Simulation summary

Q: What does r2SCAN give for BiMnS2Cl in Pnma?
A: The formation enthalpy is -0.91 eV/atom.

Q: What does HSE06 give for AgBrCl in C2/m?
A: The calculated Eg (direct) is 2.24 eV.

Q: What does r2SCAN give for Mn3O2(PO4)2 in P-1 (remark: the magnetic order is undecided)?
A: The max. atomic moment is 3.21 Bohr magnetons, the magnetization is 0.22 T and the energetic preference for ferromagnetism over the lowest-lying alternative ordering is -44 meV per magnetic atom.

Experimentally, LaCoO3 (Pm-3m) has a volume of 11.15 Å³/atom (diffraction).
Task: estimate the r²SCAN+U result for LaCoO3 in Pnma.
Answer: mean atomic volume 11.6 Å³/atom

Task: estimate the r²SCAN+rVV10 result for Rb₅Sc₃Mo₂Se₁₀ in C2/m (remark: the magnetic order is undecided).
Answer: net magnetization 0.00 μ_B/atom

Q: What does r²SCAN+U give for Fe4Cr2O9 in Cc?
A: The volumetric mass density is 5.22 g/cc and the energy above the lowest-energy combination of other phases is 7 meV per atom.

Task: estimate the r²SCAN+U result for VSiO3(PO4) in P1.
Answer: volumetric mass density 3.32 g/cc and energy above the lowest-energy combination of other phases 111 meV per atom

Q: What does r2SCAN give for GdMg₄Tl₃ in P4/mmm?
A: The net magnetization is 0.00 μ_B/atom.

Q: What does r2SCAN give for TmCuO₃ in P6₃/mmc?
A: The mean atomic volume is 11.8 Å³/atom.

Task: estimate the HSE06 result for RbPaS3 in C2/m.
Answer: calculated Eg (direct) 2.90 eV

Experiment gives MoNCl3 (P-1) a volume of 24.49 Å³/atom (diffraction).
Q: What does PBE give for MoNCl3 in I4/m?
A: The mean atomic volume is 33.6 Å³/atom.

Task: estimate the r2SCAN result for V₂BO₄ in Pnma.
Answer: mean atomic volume 9.3 Å³/atom

Q: What does r2SCAN give for GaNbO₄ in I4₁md?
A: The shear modulus is 97.4 GPa and the Young's modulus E is 255 GPa.

Q: What does r2SCAN give for Er6Sc2As7 in Fm-3m?
A: The volumetric mass density is 7.49 g/cc and the DOS at EF is 0.243 per eV per atom.

Q: What does r2SCAN give for UTiO₄ in C2/c?
A: The average voltage vs. Li down to 0.05 V is 0.38 V, the gravimetric Li capacity (0.05 V lower cut-off) is 587 mAh/g and the volume change on Li uptake down to 0.05 V is 76 %.

Task: estimate the r²SCAN+U result for Ba₂FeO₃ in Immm.
Answer: net magnetization 0.00 μ_B/atom

Q: What does PBEsol give for NdSn₄Sb₄ in P3̄m1 (remark: 4f moments left out)?
A: The net magnetization is 0.00 μ_B/atom.

Q: What does r²SCAN+D4 give for Bi5Al3Br12 in R32?
A: The mean atomic volume is 37.3 Å³/atom.

Task: estimate the r²SCAN+U result for Cs₉Mn₅F₂₄ in Pmmm.
Answer: volumetric mass density 4.30 g/cc and energy above the lowest-energy combination of other phases 39 meV per atom

Q: What does r²SCAN+D3 give for MgHfS₃ in R3̄?
A: The volumetric mass density is 4.84 g/cc and the energy above the lowest-energy combination of other phases is 34 meV per atom.

Q: What does r²SCAN+rVV10 give for K₂HgSe₂ in C2/m?
A: The volumetric mass density is 4.11 g/cc and the atomization energy per atom is 2.57 eV/atom.

Q: What does r2SCAN give for CsAgCl2 in Pna21?
A: The formation enthalpy is -1.43 eV/atom.

Task: estimate the HSE06 result for NaPH₂ in P4₂/mnm.
Answer: calculated Eg (direct) 2.82 eV

Q: What does HSE06 give for Cs₃Sn₂I₉ in P3m1?
A: The calculated VBM–CBM gap is 0.22 eV.

Q: What does r2SCAN give for La₃AlO in Pm3̄m?
A: The net magnetization is 0.00 μ_B/atom.

Q: What does r²SCAN+rVV10 give for Na₂RuIrO₆ in R3 (remark: the magnetic order is undecided)?
A: The max. atomic moment is 1.27 Bohr magnetons and the magnetization is 0.00 T.

Q: What does r2SCAN give for NaSrRuTcO₆ in P2₁?
A: The volumetric mass density is 5.80 g/cc, the energy above the lowest-energy combination of other phases is 9 meV per atom and the atomization energy per atom is 5.17 eV/atom.

Q: What does r²SCAN+rVV10 give for Rb₂SiTeO₆ in P3̄1c?
A: The net magnetization is 0.00 μ_B/atom.

Task: estimate the r2SCAN result for Cs2NiSb2 in Ibam.
Answer: formation enthalpy -0.33 eV/atom

Experiment gives Rb2Te (phase not stated) a band gap of 3.3 eV.
Task: estimate the an optimally tuned hybrid with spin-orbit coupling result for Rb₂Te in P6₃/mmc.
Answer: calculated VBM–CBM gap 3.12 eV

Q: What does r2SCAN give for ScZr₂NbAu₂ in P4/mmm?
A: The volumetric mass density is 9.96 g/cc, the energy above the lowest-energy combination of other phases is 40 meV per atom, the atomization energy per atom is 5.25 eV/atom and the DOS at EF is 0.93 per eV per atom.

Q: What does r2SCAN give for CeIr₃B₂ in P6/mmm?
A: The max. atomic moment is 0.86 Bohr magnetons, the magnetization is 0.12 T, the spin polarization ratio at the Fermi energy (absolute value) is 14 % and the energetic preference for ferromagnetism over the lowest-lying alternative ordering is 3 meV per magnetic atom.